Calculated properties

When Cs2PdI3Cl3 [R3m] is calculated with HSEsol, the net spin moment is 0.0 Bohr magnetons per atom.
When triclinic CoNbF6 [P-1] is calculated with r2SCAN+U, the shear modulus is 19.5 GPa and the Young's modulus E is 44 GPa.
We ran DFT-PBE on tetragonal Li2SrSiS4 [I-42m] and found that its mass density is 2.58 g/cm3, its formation energy with respect to competing phases is -41 meV per atom and its cohesion energy is 4.09 eV/atom. Experimentally, it has a density of 2.661 g/cm³ (tetragonal, X-ray density).
When rhombohedral CaNi4O8 [R-3m] is calculated with r2SCAN+U, the heat of formation is -1.3 eV/atom.
We ran r2SCAN+rVV10 on tetragonal Pb2InBr5 [I4/mcm] and found that its mass density is 6.31 g/cm3, its formation energy with respect to competing phases is 7 meV per atom and its cohesion energy is 3.01 eV/atom.
We ran DFT-PBE on La2Te3 [R-3m] and found that its heat of formation is -1.5 eV/atom. Experimentally, La2Te3 (I-43d) has a formation enthalpy of -187.5 kcal/mol (298 K).
When hexagonal InCl [P63/mmc] is calculated with DFT-PBE, the net spin moment is 0.0 Bohr magnetons per atom.
We ran r2SCAN+U on rhombohedral NaLi2MoF6 [R3] and found that its mass density is 3.51 g/cm3 and its formation energy with respect to competing phases is 14 meV per atom.
We ran DFT-r2SCAN on RbPb [C2/c] and found that its atomic volume is 46 Å³/atom. Measurements on RbPb (I41/acd) find a volume of 42.93 Å³/atom (295 K, diffraction).
When VO [Pmmn] is calculated with DFT-r2SCAN, the heat of formation is -2.2 eV/atom. Measurements on VO (face-centred cubic, NaCl type, Fm-3m) find a formation enthalpy of -432 kJ/mol (298 K).
When cubic LuNi2Pb [Fm-3m] is calculated with DFT-r2SCAN, the heat of formation is -0.3 eV/atom.
When rhombohedral TiGeO3 [R-3] is calculated with r2SCAN+rVV10, the atomic volume is 14 Å³/atom.